First-principles data

At the GGA-PBEsol level, Mo₄PtNi₃ [P4/mmm, no. 123] shows a formation energy of -0.09 eV/atom.
Experiment gives La2IrIn8 (P4/mmm) a volume of 24.79 Å³/atom (293 K, diffraction). According to GGA-PBEsol, La2IrIn8 [P4/mmm] has a volume of 24.4 Å³/atom.
According to r2SCAN+rVV10, Ag₂NiSn [Fm-3m, no. 225] has a density of states within about 0.2 eV of the Fermi level of 0.473 states/eV per atom and a mean Fermi velocity of 6.953 10⁵ m/s.
According to CHGNet 0.3.0 (machine-learned potential), HgZn₃S₄ [P-4m2, no. 115] (+2.4% biaxial strain in the (001) plane) (remark: without LO-TO splitting) has a highest zone-center phonon of 282 cm-1.